Simulation summary

crystal	symmetry	case	expt.	functional	remark	result
GeBi4Te7	P-3m1, no. 164	-	density = 7.61 g/cm³ (hexagonal), a = 4.36, c = 23.92 Å (powder XRD)	rev-vdW-DF2	-	volumetric mass density 7.477 g/cm3; average nearest-neighbor distance 3.083 Å; a-axis length 4.389 Å; cell parameter along the c axis 23.99 Å; average distance from the Bi site to its 6 nearest neighbors 3.175 Å
VHfCSi	R3m, no. 160	-	-	DFT (PBEsol)	-	magnetic moment per atom 0.09 Bohr magnetons per atom
VSi	F-43m	-	-	DFT (PBEsol)	-	near-Fermi-level density of states (DOS, window half-width ≈ 0.4 eV) 1.375 states/eV per atom; electron spin polarization in an energy window around EF 34.82 %; highest spin magnetic moment among all atomic sites 0.517 μ_B
CdSnSb2	P3m1	+2% uniaxial strain along [0001]	-	DFT (PBEsol)	-	near-Fermi-level density of states (DOS, window half-width ≈ 0.2 eV) 0.289 states/eV per atom; E(ε) − E(0) 1.764 meV/atom; uniaxial stress (tension positive) 1.137 GPa
HfSi	Cmmm	on the lattice of TiSi	-	DFT (PBEsol)	-	near-Fermi-level density of states (DOS, window half-width ≈ 0.2 eV) 0.326 states/eV per atom; mean carrier speed at the Fermi energy 6.891 10⁵ m/s
Mo3Hf3C2N4	P-3m1, no. 164	-	-	DFT (r2SCAN)	doubtful	formation energy from the elements -0.55 eV atom⁻¹
SnRuPb2O6	P4/mmm, no. 123	-	-	DFT (PBEsol)	doubtful: it includes the strain energy of another functional's geometry	formation energy from the elements -1.28 eV atom⁻¹
WZr	Cmmm, no. 65	-	-	DFT (PBE)	-	cell volume per atom 18.6 Å^3/atom
ordered Zr0.5Ti0.5NbSi2	Pmm2, no. 25	at 5 GPa	-	DFT (PBE)	-	distance from Si to its farthest first-shell neighbor 2.986 Å; ΔV/V -3.461 %
NbNaO3	R3m, no. 160	-	NbNaO3 (Pbcm): smallest direct gap = 4.45 eV (295 K, spectroscopic ellipsometry)	GW (G0W0@PBE)	-	calculated smallest valence-to-conduction band gap at the same k-point 4.888 eV
ordered LiTa0.5Nb0.5O3	R-3, no. 148	-	-	DFT (PBE)	doubtful: it includes the strain energy of another functional's geometry	formation energy from the elements -2.65 eV atom⁻¹
romarchite (SnO)	-	-	volume = 18.13 Å³/atom (296 K, diffraction)	PBE+D3(BJ)	-	cell volume per atom 17.5 Å^3/atom
ordered ReS1.25Se0.75	Pm, no. 6	-4.5% biaxial strain in the (001) plane	-	PBE+D3(BJ)	-	a-axis length 5.491 Å; b lattice parameter 2.915 Å; cell parameter along the c axis 12.93 Å; volumetric mass density 9.163 g/cm3; average nearest-neighbor distance 2.411 Å; shortest Re–neighbor distance in the first coordination shell 2.363 Å
eta-Fe5Si3	-	-3.6% biaxial strain in the (0001) plane	unstrained Fe5Si3 (D8_8 (Mn5Si3 type), P63/mcm): ordered moment = 1.55 μB (for Fe, 0 K, 6g site)	DFT (r2SCAN)	-	near-Fermi-level density of states (DOS, window half-width ≈ 0.4 eV) 0.648 states/eV per atom; electron spin polarization in an energy window around EF -48.79 %; highest spin magnetic moment among all atomic sites 2.058 μ_B
Mg4AuAs3	P-6m2, no. 187	-	-	PET-OMAD-S (machine-learned potential)	without LO-TO splitting	maximum zone-center phonon frequency (no LO-TO splitting) 299 cm⁻¹
ReV3S4Se4	P-6m2, no. 187	-	-	DFT (PBE)	doubtful: it includes the strain energy of another functional's geometry	formation energy from the elements -0.67 eV atom⁻¹